First-principles data

Compound, Symmetry, System, Method, Remark, Result, lab value
HfNbTi2Si4, Pmmm, -, LAK, -, density of states N(E) averaged over approximately EF ± 0.2 eV 0.497 states/eV per atom, -
B2AsSb, P3m1, -2.4% (0001) biaxial strain, HSE06@PBE, -, theoretical bandgap 1.10 eV, -
NaH2P3O9, P-1, in the unit cell of NaH2As3O9, PBEsol, -, theoretical bandgap 4.84 eV, -
TlMnF3, Pm-3m, -, PBEsol, doubtful, theoretical bandgap 1.74 eV, -
WMo, Cmmm, +2% (010) biaxial strain, EAM (force field), -, atomic volume 16.2 A^3/atom, -
In3GaS4, P3m1, in the unit cell of In3GaSe4, PBE+D3(BJ), -, mean NN distance 2.537 angstrom; average of the 3 shortest interatomic distances from the S site 2.537 angstrom, -
TeSe3, P4/mmm, [001] axis strained uniaxially by -0.8%, PET-OMAD-S (machine-learned potential), -, atomic volume 23.9 A^3/atom, -
AgHgAsTe3, Cc, -, PBE, -, theoretical direct band gap 0.965 eV, -
PbWSe4, P2/m, -, LDA, doubtful: it includes the strain energy of another functional's geometry, formation energy -0.22 eV atom⁻¹, -
β-MnB, -, +4.5% (001) biaxial strain, PBEsol, -, density of states N(E) averaged over approximately EF ± 0.2 eV 0.513 states/eV per atom; spin polarisation near the Fermi level 24.02 %; max. atomic spin moment ms 1.927 μB; half-trace of the in-plane stress tensor (compression negative) 22.24 GPa, -
GaAl2As3, P3m1, -, CHGNet 0.3.0 (machine-learned potential), -, atomic volume 23.6 A^3/atom, -
γ-Ag3SI, -, -, r2SCAN+D4, -, incompressibility 51 GPa, -
hexagonal Na3Bi, P6_3/mmc, -, optB88-vdW, -, lowest optical-branch frequency at the BZ center (negative for an imaginary mode) 35.80 cm-1, -
IrNi5Cu2Al8, Cmmm, +1% (001) biaxial strain, PBEsol, -, density of states N(E) averaged over approximately EF ± 0.4 eV 0.362 states/eV per atom; E(ε) − E(0) 2.464 meV atom⁻¹; half-trace of the in-plane stress tensor (compression negative) 3.125 GPa, -
CaF2, Fm-3m, -, GW (G0W0 from PBE), -, theoretical bandgap 10.37 eV, band gap 12.0 eV (fluorite)
LaHfFe4Si4, C2/m, -, SevenNet-0 (machine-learned potential), -, G_VRH 57.44 GPa; Young's modulus (Voigt–Reuss–Hill average) 154.1 GPa, -
MgCdHf2O6, Pmn2_1, -, PET-OMAD-S (machine-learned potential), -, lowest optical-branch frequency at the BZ center (negative for an imaginary mode) -88.20 cm-1, -
SnS, Pnma, -, CHGNet 0.3.0 (machine-learned potential), doubtful: it relaxed to a cell whose proportions differ from the given one's by over 8%, atomic volume 25.7 A^3/atom, volume 24.19 Å³/atom (diffraction)
MgCd2ZnO4, Pm, +1.6% (100) biaxial strain, PBE+D4, -, me* 0.15 m₀, -
Mg2Cu2SiGeO8, Imm2, -, PBE, doubtful: it includes the strain energy of another functional's geometry, formation energy -1.82 eV atom⁻¹, -
fluorite-type SnO2, Fm-3m, -, PBEsol, -, theoretical bandgap 0.34 eV, SnO2 (P42/mnm): band gap 3.5 eV (approximate)
ScFe2, Fd-3m, -, PBE, -, total magnetic moment per atom 0.90 μB per atom, "ScFe2 (P63/mmc): saturation moment per atom 0.7733 μB (powder, 4 K, magnetometry)"
LaY3O6, Cm, -0.8% uniaxial strain along [001], LDA, -, directionally averaged hole effective mass (harmonic mean) 0.979 m₀, -
Nb2AlC MAX phase, P63/mmc, at 12 GPa, PBE, -, density of states N(E) averaged over approximately EF ± 0.2 eV 0.368 states/eV per atom, -
wurtzite ZnO, P63mc, -, PBE+D3(BJ), -, atomic volume 12.2 A^3/atom, "volume 11.90 Å³/atom (293 K, diffraction)"
ScTi6Nb, P-6m2, -, MACE-MPA-0 (machine-learned potential), -, incompressibility 128 GPa, -
omega-phase Zr, -, -, PBEsol, -, atomic volume 22.2 A^3/atom, Zr (Im-3m): volume 23.72 Å³/atom (diffraction)
AlSb, -, +1.5% (110) biaxial strain, HSE06@PBE, -, theoretical bandgap 1.54 eV, unstrained AlSb (F-43m): band gap 1.6 eV
Cu, -, under 3 GPa pressure, LDA, -, density of states N(E) averaged over approximately EF ± 0.2 eV 0.285 states/eV per atom; average vF 11.15 10⁵ m/s, -
YSc2GaN4, R3m, -, PBEsol, -, directionally averaged hole effective mass (harmonic mean) 0.633 m₀, -
BaAl4, I4/mmm, +3% (001) biaxial strain, r2SCAN+D3(BJ), -, theoretical bandgap 0.00 eV, -
ScLuO3, P3m1, -, PBEsol, without LO-TO splitting, highest-frequency Γ mode without LO–TO splitting 550 cm-1, -